monoclinic CrCoGe2 (P2_1), -3% uniaxial strain along [001]
functional: PBE
atomic volume: 12.9 Å³/atom

trigonal Ge3Si (P3m1)
functional: Tersoff (force field)
remark: without LO-TO splitting
ω_max(Γ): 427 cm-1

hexagonal MnZr6Te2 (P-62m), -3% biaxial strain in the (10-10) plane
functional: PET-OMat-S (machine-learned potential)
strain energy: 20.32 meV per atom
average in-plane stress (tensile positive): -5.425 GPa

rhombohedral boron phosphide (R3m)
functional: LDA
B0: 70 GPa
experimental value: BP (F-43m): bulk modulus = 173 GPa

cubic LiMgF3 (Pm-3m)
functional: WC
formation energy per atom: -3.20 eV/atom

Ga4P3Sb (R3m), on the lattice of In4P3Sb
functional: HSE06+D4
calculated VBM–CBM gap: 0.00 eV

CoSi (P63/mmc)
functional: PBEsol
B0: 199 GPa
experimental value: CoSi (P213): bulk modulus = 207 GPa

tungsten ditelluride, two-dimensional (2D) nanosheet, +1.6% uniaxial strain in its plane, at right angles to a shortest lattice vector
functional: r²SCAN+rVV10
calculated VBM–CBM gap: 1.09 eV

trigonal Al3NiRhPt (P3m1)
functional: PBE
remark: doubtful: it includes the strain energy of another functional's geometry
formation energy per atom: -0.85 eV/atom

orthorhombic NbPb2YO6 (Amm2)
functional: MACE-MPA-0 (machine-learned potential)
B0: 68 GPa

CdPb4Se5 (I-4m2)
functional: PBE+D3(BJ)
electron effective mass: 0.59 m_e

cubic lanthanum ferrite (Pm-3m)
functional: SevenNet-l3i5 (machine-learned potential)
atomic volume: 12.4 Å³/atom
experimental value: LaFeO3 (Pnma): volume = 12.11 Å³/atom (diffraction)

PbSnO2, sheet, +2% uniaxial strain in its plane, at right angles to a shortest lattice vector
functional: LDA
remark: doubtful: the k-points may have missed a band edge, or a crossing of bands
electron affinity (EA): 2.44 eV

hexagonal ScH2Cl (P6/mmm)
functional: PET-OMAD-S (machine-learned potential)
isotropic shear modulus μ (Hill approximation): 30.04 GPa
Young's modulus E in the Hill approximation: 79.36 GPa
second-order elastic constant C11: 143.8 GPa
second-order elastic constant C12: 52.00 GPa
second-order elastic constant C13: -3.34 GPa
second-order elastic constant C33: 299.0 GPa

trigonal VZrHfN3 (P-3m1), P-3m1 order with 33% unlike pairs
functional: LDA
calculated VBM–CBM gap: 0.00 eV

alpha-molybdenum disilicide
functional: PBEsol
electronic density of states near the Fermi level (within about 0.2 eV): 0.085 states/eV per atom

GeSi4C5 (I-4m2)
functional: AM05
remark: doubtful: it includes the strain energy of another functional's geometry
formation energy per atom: -0.13 eV/atom

tetragonal ScYN2 (P4/mmm)
functional: PBEsol
formation energy per atom: -1.87 eV/atom

trigonal PbSi7C8 (P3m1)
functional: r2SCAN
remark: doubtful: it includes the strain energy of another functional's geometry
formation energy per atom: 0.01 eV/atom

monoclinic V2FeMnO7 (C2)
functional: PBE
atomic volume: 12.4 Å³/atom

orthorhombic Mo3W (Pmma)
functional: SCAN
electronic density of states near the Fermi level (within about 0.2 eV): 0.495 states/eV per atom

tetragonal RuVBa2O6 (P4/mmm), +3.6% shear strain between [100] and [001]
functional: LDA
remark: doubtful
net magnetic moment μ: 0.09 Bohr magnetons per atom

monoclinic Al4ZnMgO8 (Cm)
functional: rigid-ion Morse (force field)
atomic volume: 9.6 Å³/atom

orthorhombic ScB2As3 (Cmc2_1), at 16 GPa
functional: PBE
electronic density of states near the Fermi level (within about 0.4 eV): 0.283 states/eV per atom